Pb2CoTeO6 (space group C2/m) was studied in r2SCAN, where its formation energy equals -1.20 eV/atom.

BaMg₅Sb₄ (space group I4̄m2) (element: Ba) was studied in PET-MAD, harmonic (on a structure that the potential relaxed and DFT didn't), where its frequency of the softest zone-centre optic mode with a machine-learning interatomic potential (negative when imaginary) equals 31 cm-1, its maximum phonon frequency at Γ from a machine-learned interatomic potential (no NAC) equals 285 cm-1, its lowest cell-doubling zone-boundary phonon frequency (MLIP, imaginary modes shown as negative) equals 16 cm-1, its imaginary soft-mode frequency from an ML potential (most negative value, 0 if none) equals 0 cm-1, its maximum phonon frequency (machine-learning potential) equals 312 cm-1 and its average phonon frequency from a machine-learning interatomic potential equals 154 cm-1.

Cs2Mn3Cl8 (space group C2/m) was studied in r2SCAN+U+rVV10, where its volume per atom equals 30.1 A^3/atom.

Co₉CuFe₆ (space group Pm3̄m) (double counting: fixed, kelvin: 600) was studied in PBEsol+DMFT at 600 K with a fixed double counting, where its minimum of the magnetic-ion character at the VBM and at the CBM (DMFT, 0 if gapless or if the gap is set by a wide band) equals 0.0 %.

Ca₂Fe₂O₈Ru (space group C2) was studied in r2SCAN, where its mass density equals 4.48 g/cm^3 and its cohesive energy equals 5.28 eV/atom.

Within PBEsol+DMFT at 600 K with a fixed double counting, paramagnetic, Cu₃Ga₄LaO₁₂ (space group C2/m) (double counting: fixed, kelvin: 600) is found to have an effective mass enhancement from dynamical mean-field theory of 2.2, a Sommerfeld parameter γ per f.u. in dynamical mean-field theory (DMFT) of 43.0 mJ/(mol K²), a maximum single-axis long-lived local moment of the paramagnetic phase from DMFT of 0.6 Bohr magnetons and a max. local √⟨m_z²⟩ (DMFT) of 1.01 Bohr magnetons.

AgCoF5 (space group P4/m) was studied in r2SCAN+U, where its volume per atom equals 16.2 A^3/atom. Measurements on AgCoF5 (C2/c) find a volume of 13.41 Å³/atom (293 K, diffraction).

K35F39 (space group P2/m) was studied in r2SCAN+rVV10, where its mass density equals 2.43 g/cm^3, its E_hull (compound itself excluded from the hull) equals 28 meV atom⁻¹ and its cohesive energy equals 3.70 eV/atom.

Within vdW-DF-cx, BClO₃Si (space group Pc) is found to have a mass density of 2.05 g/cm^3.

Within HSE06, GeMgMn (space group P4/nmm) is found to have a calculated band gap of 0.00 eV.

BBeF₅ (space group P31c) was studied in r2SCAN, where its volume per atom equals 15.4 A^3/atom.

Hg₂O₄Pt (space group Pbam) (non-spin-polarized) was studied in r2SCAN+D4, where its formation energy equals -0.52 eV/atom.